First-principles data

r2SCAN meta-GGA run on Co6AlSi (cobalt aluminum silicide) [P4/mmm] finished: formation enthalpy = -0.24 eV atom⁻¹
r2SCAN meta-GGA run on intermetallic Y5Pb3 [P63/mcm] finished: formation enthalpy = -0.74 eV atom⁻¹ [expt.: formation enthalpy = -518.4 kJ/mol (high-temperature direct synthesis calorimetry)]
r2SCAN meta-GGA run on W7Mo [Im-3m] finished: formation enthalpy = 0.01 eV atom⁻¹
r2SCAN meta-GGA run on intermetallic Cu5Ag4 [I4/mmm] finished: formation enthalpy = 0.05 eV atom⁻¹
r2SCAN meta-GGA run on Na2Cd3F8 [R-3m] finished: formation enthalpy = -2.57 eV atom⁻¹
r2SCAN meta-GGA run on intermetallic FeNi4Zn3 [P4/mmm] finished: formation enthalpy = -0.20 eV atom⁻¹
r2SCAN meta-GGA run on AcCu2Al5 [Immm] finished: formation enthalpy = -0.38 eV atom⁻¹
HSEsol run on Ba2S3 (barium sulfide) [I41md] finished: formation enthalpy = -1.87 eV atom⁻¹
r2SCAN meta-GGA run on Zr4BN3 [Pm-3m] finished: formation enthalpy = -1.67 eV atom⁻¹
r2SCAN meta-GGA run on BaSi4O9 [P-6c2] finished: formation enthalpy = -3.10 eV atom⁻¹
r2SCAN meta-GGA run on LaInO [P4/nmm] finished: formation enthalpy = -2.28 eV atom⁻¹
r2SCAN meta-GGA run on Zr2Ni2Si3 (zirconium nickel silicide) [C2/m] finished: formation enthalpy = -0.72 eV atom⁻¹
r2SCAN meta-GGA run on Zr2Se (zirconium selenide) [P63/mmc] finished: formation enthalpy = -1.02 eV atom⁻¹
r2SCAN meta-GGA run on La5Os2O12 (lanthanum osmium oxide) [C2/m] finished: formation enthalpy = -2.88 eV atom⁻¹
r2SCAN meta-GGA run on SrTi2Sb2O [P4/mmm] finished: formation enthalpy = -1.53 eV atom⁻¹
r2SCAN meta-GGA run on MgHgSe2 [I-42d] finished: formation enthalpy = -0.85 eV atom⁻¹
r²SCAN+rVV10 run on BeGeAs2 [I-42d] finished: formation enthalpy = -0.24 eV atom⁻¹
r2SCAN meta-GGA run on Hf3NiC (hafnium nickel carbide) [Cmcm] finished: formation enthalpy = -0.66 eV atom⁻¹
r2SCAN meta-GGA run on MnNi3Ge2 (manganese nickel germanide) [P63/mmc] finished: formation enthalpy = -0.27 eV atom⁻¹
r2SCAN meta-GGA run on Y4PuSe5 (yttrium plutonium selenide) [Immm] finished: formation enthalpy = -2.01 eV atom⁻¹
r2SCAN meta-GGA run on MAX-phase V2GaC finished: formation enthalpy = -0.59 eV atom⁻¹
r²SCAN+rVV10 run on In5P3S3 [Pmm2] finished: formation enthalpy = -0.50 eV atom⁻¹
r2SCAN meta-GGA run on HfZr2N (hafnium zirconium nitride) [Cmc21] finished: formation enthalpy = -1.03 eV atom⁻¹
r2SCAN meta-GGA run on Ti6Ge5 (titanium germanide) [Ibam] finished: formation enthalpy = -0.71 eV atom⁻¹ [expt.: formation enthalpy = -772 kJ/mol (give or take 0.052, by the third law with an estimated entropy, at 298 K, by Knudsen effusion mass spectrometry)]
r2SCAN meta-GGA run on Hf3SnO8 (hafnium tin oxide) [P1] finished: formation enthalpy = -3.29 eV atom⁻¹
r2SCAN meta-GGA run on Hf5Sb4 (hafnium antimonide) [I4/m] finished: formation enthalpy = -0.49 eV atom⁻¹
r2SCAN meta-GGA run on Ti3Al [P63/mmc] finished: formation enthalpy = -0.30 eV atom⁻¹ [expt.: formation enthalpy = -96 kJ/mol]
r2SCAN meta-GGA run on Y3TaN4 (yttrium tantalum nitride) [Cmmm] finished: formation enthalpy = -1.74 eV atom⁻¹
r2SCAN meta-GGA run on BaTe2O6 [Cmcm] finished: formation enthalpy = -1.68 eV atom⁻¹
r2SCAN meta-GGA run on HfMoTc2 [Fm-3m] finished: formation enthalpy = -0.32 eV atom⁻¹
r2SCAN meta-GGA run on Ho5Ni2Sb [I4/mcm] finished: formation enthalpy = -0.60 eV atom⁻¹
r2SCAN meta-GGA run on intermetallic Ti3Ni2Zn3 [P4/mmm] finished: formation enthalpy = -0.25 eV atom⁻¹